Simulation summary

ordered Nb₀.₅Ta₀.₅ (Pm-3m) | r2SCAN | C44 44.67 GPa | orientationally averaged unscreened plasma frequency 9.018 eV | ρ × λ (directional average) 4.136 10⁻¹⁶ Ω m² | ν_H 0.381 | longitudinal wave velocity of the polycrystalline aggregate 4.495 km s⁻¹ | transverse sound velocity v_t of the polycrystalline aggregate 1.974 km s⁻¹
TiAgPt2 (P-6m2) | r2SCAN | mean atomic volume 16 Å³ per atom
hcp Mg (P6₃/mmc) | PET-OMAD-S (machine-learned potential) | mean atomic volume 22 Å³ per atom; vs measured: volume = 23.79 Å³/atom (diffraction)
TaP (I41md), at 8 GPa | PBEsol | lattice parameter along the a axis 3.278 Å | c-axis lattice parameter 11.13 Å | density 11.77 g/cm^3 | average nearest-neighbor distance ⟨d_NN⟩ 2.484 Å | shortest Ta–X distance (X in the first shell) 2.484 Å | largest Ta–ligand distance in the first coordination shell 2.493 Å; vs measured: TaP (body-centred tetragonal, non-centrosymmetric, I41md) at ambient pressure: a = 3.32, c = 11.34 Å (single crystal, 300 K, x-ray diffraction); TaP (tetragonal, I41md) at ambient pressure: density = 11.15 g/cm³
NiAs-type TiAs (P6₃/mmc) | LDA | mean atomic volume 17 Å³ per atom
α-Ti, (0001) plane strained biaxially by -1.5% | PET-OMat-S (machine-learned potential) | mean atomic volume 17 Å³ per atom; vs measured: unstrained Ti (P63/mmc): volume = 17.66 Å³/atom (diffraction)
rock-salt CsF (Fm-3m) | HSE06@PBE | calculated E_g 7.4 eV; vs measured: band gap = 10.0 eV
CdS (P6₃/mmc) | PBE | calculated minimum direct band gap 0.760 eV; vs measured: CdS (P63mc): band gap = 2.4 eV (bulk)
AlIn₂P₃ (I-4m2) | MS2 | hole effective mass (harmonic mean over directions) 0.255 mₑ
MoHfN₂ (P-6m2) | PBEsol | mean atomic volume 11 Å³ per atom
δ-TiH₂ | revPBE | mean atomic volume 7 Å³ per atom; vs measured: volume = 7.25 Å³/atom (diffraction)
SnB₃ (R-3m) | r2SCAN (remark: without LO-TO splitting) | maximum zone-center phonon frequency (no LO-TO splitting) 760 cm-1
ordered In₀.₂₅Al₀.₇₅As (R3m) | rSCAN | calculated E_g 1.4 eV
γ′-Co₃Ta | LDA | mean atomic volume 11 Å³ per atom; vs measured: volume = 12.36 Å³/atom (diffraction)
fcc Ca (Fm-3m) | r2SCAN (remark: doubtful) | intrinsic resistivity at 300 K 6 μΩ-cm; vs measured: resistivity = 3.42 μΩ cm (under normal conditions)
YNaSe₂ (R-3m) | PBEsol | bulk modulus K 42 GPa